DFT results

| compound | symmetry | measured | functional | result |
|---|---|---|---|---|
| NaO | C2/m | NaO (P-62m): volume 12.48 Å³/atom (diffraction) | PBEsol+D3 | V/N 13.3 A^3/atom |
| Ta₆W₅Mo | Immm | - | r2SCAN+SOC | average DOS within approximately ±0.4 eV of the Fermi level 0.757 states/eV per atom |